DFT results

A Te atom occupying an As lattice site in Sr4As2O in I4/mmm (1 out of 10) was studied in r²SCAN, where its a-axis length equals 4.871 Å, its lattice parameter c equals 16.42 Å, its average distance from the dopant site to its 9 nearest neighbors equals 3.492 Å and its ΔV_atom/V_atom equals 0.930 %.

A S atom occupying a N lattice site in Al2NP in P3m1 (1 out of 9) was studied in GGA-PBE, where its a-axis length equals 3.558 Å, its lattice parameter c equals 5.808 Å, its average distance from the dopant site to its 4 nearest neighbors equals 2.462 Å and its ΔV_atom/V_atom equals 4.436 %.

Within GGA-PBEsol, Na2SnWO6 in R-3 is found to have an a-axis length of 5.489 Å and a lattice parameter c of 13.54 Å.

Within PBE+D3(BJ), ordered In0.5Ga0.5S0.5Se0.5 in P3m1 is found to have an a-axis length of 3.816 Å and a lattice parameter c of 32.22 Å.

LiInTa2N4 in I-4m2 was studied in GGA-PBEsol, where its a-axis length equals 4.351 Å and its lattice parameter c equals 8.913 Å.

In experiments on PtCoO2 (R-3m), a = 2.823, c = 17.808 Å (delafossite, hexagonal setting, powder XRD). Within GGA-PBEsol, PtCoO2 delafossite is found to have an a-axis length of 2.806 Å, a lattice parameter c of 17.73 Å, a mass density of 11.79 g/cm3, an average distance from each atom to its closest neighbor of 1.912 Å and a min. internuclear distance of 1.886 Å.

Experimentally, AgTaS3 (phase not stated) has a density of 6.82 g/cm³ (orthorhombic, layered). AgTaS3 in Pnma was studied in GGA-PBEsol, where its a-axis length equals 10.04 Å, its b-axis length equals 3.501 Å, its lattice parameter c equals 12.26 Å, its mass density equals 5.935 g/cm3, its average distance from each atom to its closest neighbor equals 2.369 Å and its min. internuclear distance equals 2.281 Å.

Within GGA-PBEsol, ordered Sr0.5Ca0.5Mg2 in P63mc is found to have an a-axis length of 6.309 Å, a lattice parameter c of 10.10 Å, a mass density of 2.146 g/cm3, an average distance from each atom to its closest neighbor of 3.286 Å and a min. internuclear distance of 3.117 Å.

TiTaMo2 in Imm2 was studied in GGA-PBEsol, where its a-axis length equals 3.157 Å, its b-axis length equals 4.439 Å, its lattice parameter c equals 9.091 Å, its mass density equals 10.97 g/cm3, its average distance from each atom to its closest neighbor equals 2.691 Å and its min. internuclear distance equals 2.654 Å.

Within GGA-PBEsol, a sheet of IrRhAs2I2 is found to have an a-axis length of 3.767 Å, an average distance from each atom to its closest neighbor of 2.537 Å, a thickness t measured between outermost atomic centres of 2.901 Å, an average distance between Rh and its 3 nearest neighbours of 2.416 Å and an average distance between Ir and its 3 nearest neighbours of 2.405 Å.

Within GGA-PBE, a Co atom occupying a Fe lattice site in L12 Fe3Pt in Pm-3m (x_Co = 8.33%) is found to have an a-axis length of 3.731 Å, an average distance from the dopant site to its 12 nearest neighbors of 2.619 Å and a ΔV_atom/V_atom of -0.127 %.

A Mn atom occupying a Ti lattice site (site 2 of 3) in Ti4Nb3Al9 in P4/mmm (1 out of 8) was studied in GGA-PBEsol, where its a-axis length equals 5.580 Å, its lattice parameter c equals 8.125 Å, its average distance from the dopant site to its 12 nearest neighbors equals 2.775 Å and its ΔV_atom/V_atom equals -0.882 %.

A (0001) film of Si3N4 (about 7 Å thick) was studied in LDA, where its a-axis length equals 7.577 Å, its average distance from each atom to its closest neighbor equals 1.672 Å and its thickness t measured between outermost atomic centres equals 6.367 Å.

Within LDA, ordered Sc0.4In0.2Al0.4N in R3m is found to have an a-axis length of 3.060 Å and a lattice parameter c of 37.20 Å.

TiSi4C5 in R3m was studied in GGA-PBEsol, where its a-axis length equals 3.118 Å and its lattice parameter c equals 38.79 Å.

Within LDA, As substituting for Se (site 2 of 2) in Pb3Se2Te in C2/m (8.33% As) is found to have an a-axis length of 18.93 Å, a b-axis length of 4.341 Å, a lattice parameter c of 8.684 Å, an average distance from the dopant site to its 6 nearest neighbors of 2.951 Å and a ΔV_atom/V_atom of -0.627 %.

Experiment gives CrCl3 (R-3) a = 6 Å (FeCl3 type). Experiment gives CrCl3 (hexagonal) a density of 2.87 g/cm³ (298 K). Within r2SCAN+rVV10, rhombohedral CrCl3 is found to have an a-axis length of 5.950 Å, a lattice parameter c of 17.15 Å, a mass density of 3.000 g/cm3, an average distance from each atom to its closest neighbor of 2.343 Å and a mean interlayer spacing ⟨d⟩ of 5.717 Å.

ZrSnS2Se2 in P2/m was studied in PBE+D3(BJ), where its a-axis length equals 5.885 Å, its b-axis length equals 3.711 Å, its lattice parameter c equals 6.582 Å, its mass density equals 5.001 g/cm3, its average distance from each atom to its closest neighbor equals 2.621 Å and its cell angle beta (conventional cell) equals 93.80 °.

As measured, TiSe2 (P-3m1) has a = 3.54, c = 6.007 Å (hexagonal) and a density of 5.26 g/cm³ (hexagonal). 1T-TiSe2 was studied in r2SCAN+D3(BJ), where its a-axis length equals 3.536 Å, its lattice parameter c equals 6.030 Å, its mass density equals 5.233 g/cm3, its average distance from each atom to its closest neighbor equals 2.546 Å and its mean interlayer spacing ⟨d⟩ equals 6.030 Å.

A Sc atom occupying a Zr lattice site in ZrGa3 in I4/mmm (1 out of 9) was studied in GGA-PBEsol, where its a-axis length equals 3.871 Å, its lattice parameter c equals 9.029 Å, its average distance from the dopant site to its 12 nearest neighbors equals 2.889 Å and its ΔV_atom/V_atom equals 0.034 %.

Within GGA-PBE, a Te atom occupying a Sb lattice site in BaCdSbF in P4/nmm (x_Te = 25%) is found to have an a-axis length of 4.786 Å, a lattice parameter c of 9.464 Å, an average distance from the dopant site to its 4 nearest neighbors of 3.050 Å and a ΔV_atom/V_atom of 1.323 %.

A Cd atom occupying an Ag lattice site in AgAl6 in R-3 (1 out of 4) was studied in GGA-PBEsol, where its a-axis length equals 7.571 Å, its lattice parameter c equals 7.001 Å, its average distance from the dopant site to its 12 nearest neighbors equals 2.898 Å and its ΔV_atom/V_atom equals 1.159 %.

As measured, Ag2GeS3 (Cmc21) has a = 11.791, b = 7.079, c = 6.344 Å (diffraction, on the paper's own axes) and a density of 4.82 g/cm³ (orthorhombic, experimental). Ag2GeS3 in Cmc21 was studied in GGA-PBE, where its a-axis length equals 11.97 Å, its b-axis length equals 7.047 Å, its lattice parameter c equals 6.543 Å, its mass density equals 4.628 g/cm3, its average distance from each atom to its closest neighbor equals 2.341 Å and its min. internuclear distance equals 2.214 Å.

Within r2SCAN+D3(BJ), P substituting for S in Ga2SeS in P-6m2 (12.5% P) is found to have an a-axis length of 3.687 Å, a lattice parameter c of 15.52 Å, an average distance from the dopant site to its 3 nearest neighbors of 2.311 Å and a ΔV_atom/V_atom of -0.530 %.

A Cr atom occupying a Mo lattice site (site 1 of 4) in ordered MoS1.75Se0.25 in Cm (x_Cr = 12.5%) was studied in r2SCAN+D3(BJ) (remark: doubtful), where its a-axis length equals 25.39 Å, its b-axis length equals 3.171 Å, its lattice parameter c equals 5.490 Å, its average distance from the dopant site to its 6 nearest neighbors equals 2.326 Å and its ΔV_atom/V_atom equals -1.118 %.

Within GGA-PBEsol, MgSc2Se4 in I41/amd is found to have an a-axis length of 7.848 Å and a lattice parameter c of 11.08 Å.

Within GGA-PBEsol, ordered Si0.5Ge0.5 in P-3m1 (at a (0001) biaxial strain of -1.2%) is found to have an a-axis length of 3.869 Å and a lattice parameter c of 12.96 Å.

Experimentally, ZnO (P63mc) has a = 3.25, c = 5.206 Å (wurtzite, powder, biosynthesised at pH 12, crystallite size about 15 nm, X-ray diffraction). Within GGA-PBEsol, wurtzite ZnO in P63mc is found to have an a-axis length of 3.231 Å and a lattice parameter c of 5.216 Å.

Si substituting for As (site 4 of 4) in In4PAs3 in Cm (16.7% Si) was studied in r²SCAN, where its a-axis length equals 14.75 Å, its b-axis length equals 8.560 Å, its lattice parameter c equals 7.427 Å, its average distance from the dopant site to its 4 nearest neighbors equals 2.580 Å and its ΔV_atom/V_atom equals -0.388 %.

Experimentally, Y2Si2O7 (P21/c) has a density of 4.04 g/cm³ (γ, theoretical density). Within r²SCAN, gamma-Y2Si2O7 is found to have an a-axis length of 4.704 Å, a b-axis length of 10.85 Å, a lattice parameter c of 5.594 Å, a mass density of 4.047 g/cm3, an average distance from each atom to its closest neighbor of 1.742 Å and a cell angle beta (conventional cell) of 96.08 °.

Co7AuIn4 in P2/m was studied in r²SCAN, where its a-axis length equals 5.345 Å, its b-axis length equals 4.292 Å and its lattice parameter c equals 7.518 Å.

Within GGA-PBE, CuAl2-type CrSb2 in I4/mcm is found to have an a-axis length of 6.532 Å and a lattice parameter c of 5.759 Å.